DFT results

hexagonal ScInS2(11-20) surface (P6_3/mmc, No. 194), 9.2 Å film
functional: HSE06
ionization energy: 4.5 eV

monoclinic In2Ga4Te5Se (Cm, No. 8), atomically thin sheet, 2 layers
functional: LDA
remark: doubtful
ionization energy: 5.2 eV

orthorhombic In2AlSb3(010) surface (Imm2, No. 44), 20.3 Å film
functional: r2SCAN
ionization energy: 4.8 eV

trigonal FeC6Sn2N6 (P-3, No. 147), atomically thin sheet, 2 layers
functional: rev-vdW-DF2+U
ionization energy: 5.8 eV

monoclinic Ta2W2MoS10 (Cm, No. 8), atomically thin sheet, 1 layer
functional: r2SCAN+D3(BJ)
ionization energy: 5.9 eV

monoclinic In2MnZr2S6(010) surface (C2/m, No. 12), 5.4 Å film
functional: HSE06
remark: not the ground state
ionization energy: 5.2 eV

HfSn2S2Se4, neutral S vacancy in a sheet, 27-atom cell
functional: HISS
remark: doubtful
ionization energy: 6.5 eV

triclinic H3CdSI3 (P1, No. 1), atomically thin sheet, 4 layers
functional: r2SCAN+D3(BJ)
remark: doubtful
ionization energy: 4.7 eV

cubic CrAsTe(001) surface (P2_13, No. 198), 12.5 Å film
functional: LDA
ionization energy: 4.9 eV

Cd2Hg2STe3 (R3m), (11-20) surface, 11.2 Å film
functional: HSE06
ionization energy: 5.7 eV

monoclinic Ba7Sb4O(010) surface (C2/m, No. 12), 8.5 Å film
functional: PBEsol
ionization energy: 3.0 eV

Sn3S4Se2, sheet
functional: r2SCAN+D3(BJ)
remark: doubtful
ionization energy: 6.7 eV

matlockite-type BaFI(100) surface (P4/nmm, No. 129), 6.9 Å film
functional: PBEsol
ionization energy: 4.8 eV

monoclinic LaAs2(001) surface (P2_1/c, No. 14), 5.1 Å film
functional: HSE06
ionization energy: 3.5 eV

ZrTiI4, tantalum substitutional on zirconium in a sheet, 1 in 6
functional: r2SCAN
ionization energy: 4.0 eV

monoclinic Ca5ZnO6(010) surface (C2/m, No. 12), 14.9 Å film
functional: HISS
ionization energy: 4.6 eV

Ca6SeTe5 (C2/m), (010) surface, 19.8 Å film
functional: r2SCAN
ionization energy: 4.6 eV

Y4AlCl5 (C2/m), (010) surface, 7.5 Å film
functional: HISS
ionization energy: 2.9 eV

tetragonal Mg4MnSTe4(100) surface (I-4, No. 82), 4.9 Å film
functional: r2SCAN
ionization energy: 5.7 eV

orthorhombic Cu2SnS3(010) surface (Imm2, No. 44), 11.4 Å film
functional: r2SCAN
ionization energy: 4.8 eV
observed: Cu2SnS3 (Cc): ionisation energy = 5.18 eV (powder, photoemission yield spectroscopy)

In5N2PAs2 (Imm2), (100) surface, 5.9 Å film
functional: r2SCAN
ionization energy: 5.0 eV

rhombohedral Al5As3Sb2(11-20) surface (R3m, No. 160), 4.1 Å film
functional: HSE06
ionization energy: 5.9 eV

rhombohedral ScGeBiTe4 (R3m, No. 160), atomically thin sheet, 1 layer
functional: HSE06
remark: doubtful
ionization energy: 6.2 eV

orthorhombic Ga2AsSb(100) surface (Pmn2_1, No. 31), 10.4 Å film
functional: HISS
ionization energy: 5.3 eV

Ba4SSe3 (R-3m), (11-20) surface, 11.5 Å film
functional: SOGGA
ionization energy: 3.7 eV

trigonal Ca2Au2PSb(11-20) surface (P3m1, No. 156), 4.4 Å film
functional: PBEsol
ionization energy: 3.7 eV

tetragonal Mg2CdZn2S5(100) surface (I-4m2, No. 119), 3.9 Å film
functional: AM05
ionization energy: 5.9 eV

monoclinic InGa2PSb2(010) surface (Cm, No. 8), 4.2 Å film
functional: r2SCAN
ionization energy: 5.2 eV

V2Cr2GaSe8 (Imm2), (110) surface, 5.0 Å film
functional: HSEsol
remark: doubtful: this k-mesh is coarse for a metal
ionization energy: 6.0 eV

rhombohedral LuBiO3(11-20) surface (R3c, No. 161), 11.8 Å film
functional: BEEF-vdW
ionization energy: 6.0 eV

tetragonal Pb4SnTe5(110) surface (I4/mmm, No. 139), 9.6 Å film
functional: r2SCAN
ionization energy: 4.5 eV

monoclinic CuSnBiSe3(010) surface (P2_1/m, No. 11), 8.1 Å film
functional: PBEsol
ionization energy: 5.0 eV